Computed values

## orthorhombic MgSiN2 [Pna21], (100) surface, 10.6 Å film
DFT (PBE) results
calculated smallest valence-to-conduction band gap at the same k-point: 2.364 eV
observed: MgSiN2 (Pna21): smallest direct gap = 6.35 eV (film, optical transmittance)